Calculated properties

Compound & Space group & Case & Method & Result & lab value \\
\hline
beta-tin & - & [001] axis strained uniaxially by -1% & HSE06 hybrid DFT & computed band gap 0.00 eV & unstrained Sn (I41/amd): band gap = 0 eV (a metal, no gap) \\
Cs$_{3}$LaIn$_{2}$S$_{6}$ & #8 & - & DFT (PBEsol) & formation energy -1.21 eV per atom & - \\